Simulation summary

* Al7In5O18 [Cm]: hybrid DFT (HSE06) magnetization M 0.00 μB/atom
* MnCo3Se4 [P-4m2]: r²SCAN+rVV10 site magnetic moment (max.) 4.19 Bohr magnetons, saturation magnetization 0.00 T, ferromagnetic stabilization energy relative to the lowest competing magnetic order -192 meV per magnetic atom
* MnLa2SrO6 [Pc]: r²SCAN+U magnetization M 0.00 μB/atom
* Be4MnO5 [Pmn21]: r²SCAN+U shear modulus μ 114 GPa, modulus of elasticity in tension 286 GPa
* Al2Ba2Te5 [Pbca]: DFT (r2SCAN) E_f -1.30 eV per atom
* Mn3Co4Al [Im-3m], (110) surface: DFT (r2SCAN) surface energy per unit area 2.42 J m-2
* HfPbF6 (221) surface [Cmme]: DFT (r2SCAN) surface energy per unit area 0.45 J m-2
* Bi2GaSnTe6 [P-1]: r²SCAN+rVV10 E_f -0.25 eV per atom
* Cd3AsI3 [R3m], (11-23) surface: DFT (r2SCAN) surface energy per unit area 0.16 J m-2
* V2Ti4Sc2La2Sr5Sb2O17 [I4/mmm]: DFT (r2SCAN) incompressibility 127 GPa
* Sn2Ba2Te [R-3m], element: Sn: r²SCAN, calibrated ¹¹⁹Sn Mössbauer isomer shift 2.19 mm/s
* V5Co2 [I4/mmm]: DFT (r2SCAN) site magnetic moment (max.) 1.46 Bohr magnetons, saturation magnetization 0.31 T, spin polarization ratio at the Fermi energy (absolute value) 51 %, ferromagnetic stabilization energy relative to the lowest competing magnetic order 25.5 meV per magnetic atom
* ZrErSbO5 [P2/c]: DFT (r2SCAN) theoretical density 6.79 g cm⁻³, energy relative to competing phases 27 meV atom⁻¹
* Ni5La9O19 [Fmm2]: r²SCAN+U site magnetic moment (max.) 1.61 Bohr magnetons, saturation magnetization 0.00 T, ferromagnetic stabilization energy relative to the lowest competing magnetic order -5 meV per magnetic atom
* FeO [P42/mmc]: hybrid DFT (HSE06) V/N 12.1 Å3/atom [expt.: FeO (R-3m): volume = 10.07 Å³/atom (8 K, diffraction)]
* CuNi2PtO5 [Cmmm]: r²SCAN+U theoretical density 8.00 g cm⁻³, energy relative to competing phases 33 meV atom⁻¹, total density of states (TDOS) at E_F 0.22 per eV per atom
* Mn2ZnGaGe2 [P4mm]: DFT (r2SCAN) site magnetic moment (max.) 3.42 Bohr magnetons, saturation magnetization 0.80 T, spin polarization ratio at the Fermi energy (absolute value) 2 %, ferromagnetic stabilization energy relative to the lowest competing magnetic order 18 meV per magnetic atom
* Mo2CaO4 [Fd-3m]: r²SCAN+U magnetization M 0.00 μB/atom
* TeO [P42/mnm]: r²SCAN+rVV10 magnetization M 0.00 μB/atom
* TiZnBi2O6 [Cm]: r²SCAN+D4 V/N 13.7 Å3/atom
* BiPbAlGaMgLi [P-1]: DFT (r2SCAN) V/N 24.6 Å3/atom
* MoFeF6 [P4122]: r²SCAN+U E_f -2.69 eV per atom
* FeMnMgS3 [Pnma]: r²SCAN+rVV10 site magnetic moment (max.) 4.07 Bohr magnetons, saturation magnetization 0.00 T, ferromagnetic stabilization energy relative to the lowest competing magnetic order -94 meV per magnetic atom
* VO5P [Cmcm]: DFT (r2SCAN) incompressibility 134 GPa
* VAg2LiO4 [Pmn21]: DFT (r2SCAN) theoretical density 5.31 g cm⁻³, energy relative to competing phases 24 meV atom⁻¹, cohesion energy 4.59 eV per atom
* ScLiGeS4 [Pnma]: r²SCAN+rVV10 V/N 20.7 Å3/atom
* GaAu2Si2 [R-3m], spin polarisation off: DFT (r2SCAN) V/N 19.1 Å3/atom
* HfCoYN3 [Pmmn]: DFT (r2SCAN) computed direct band gap 0.17 eV
* Mn2TcC [Pnma]: DFT (r2SCAN) site magnetic moment (max.) 2.88 Bohr magnetons, saturation magnetization 0.00 T, spin polarization ratio at the Fermi energy (absolute value) 0.00 %, ferromagnetic stabilization energy relative to the lowest competing magnetic order -183 meV per magnetic atom
* MnSr2O3 [Pnma]: DFT (r2SCAN) magnetization M 0.00 μB/atom
* RaFe2O3(OH)2·9H2O [P-1]: r²SCAN+U+rVV10 computed direct band gap 3.42 eV
* blue vitriol (CuSO4·5H2O): hybrid DFT (HSE06) computed direct band gap 4.59 eV